Simulation summary

Q: What does r2SCAN give for LaIr5Al2 [I4/mmm] (on the lattice of LaPt5Al2) (remark: without LO-TO splitting)?
A: The top zone-centre optical mode is 337 cm⁻¹.

Task: estimate the r2SCAN result for BaCu2Se2 [I4/mmm] (remark: without LO-TO splitting).
Answer: top zone-centre optical mode 182 cm⁻¹

Task: estimate the r2SCAN result for kesterite-type Cu₂Se₄SnZn (under uniaxial strain of -2% in the [001] direction) (remark: without LO-TO splitting).
Answer: top zone-centre optical mode 226 cm⁻¹
Measurements on unstrained Cu2Se4SnZn (I-4) find a highest zone-centre phonon of 236 cm⁻¹ (powder, Raman).

Q: What does PBEsol give for CN₄Ta₂V₃ [P3m1, trigonal] (remark: without LO-TO splitting)?
A: The top zone-centre optical mode is 697 cm⁻¹.

Q: What does r2SCAN give for InPTi₂ [P6₃/mmc, hexagonal] (remark: without LO-TO splitting)?
A: The top zone-centre optical mode is 427 cm⁻¹.

Task: estimate the HSE06 result for CoGeMnZr [F4̄3m, cubic] ((001)-plane biaxial strain: -1.5%) (remark: without LO-TO splitting).
Answer: top zone-centre optical mode 291 cm⁻¹

Q: What does PBEsol give for ordered Hf₀.₅Ti₀.₅Si₂C₃ [Cm, monoclinic] (remark: without LO-TO splitting)?
A: The top zone-centre optical mode is 798 cm⁻¹.

Task: estimate the MACE-MPA-0 (machine-learned potential) result for N₂OScTa [Fmm2, orthorhombic] (remark: without LO-TO splitting).
Answer: top zone-centre optical mode 893 cm⁻¹

Task: estimate the GFN1-xTB (tight binding) result for Al3PAs2 [P3m1] (remark: without LO-TO splitting).
Answer: top zone-centre optical mode 408 cm⁻¹

Q: What does PBEsol give for ordered ZrSi₀.₅Ge₀.₅O₄ [I4̄m2, tetragonal] (+2% (110) biaxial strain, out-of-plane dimension fixed) (remark: without LO-TO splitting)?
A: The top zone-centre optical mode is 902 cm⁻¹.

Task: estimate the WC result for Ba₂FeH₆ [Fm3̄m, cubic] (remark: without LO-TO splitting).
Answer: top zone-centre optical mode 1623 cm⁻¹

Q: What does PBEsol give for Al₂As₂In₃N₃ [R3m, rhombohedral] (1.5 GPa) (remark: without LO-TO splitting)?
A: The top zone-centre optical mode is 662 cm⁻¹.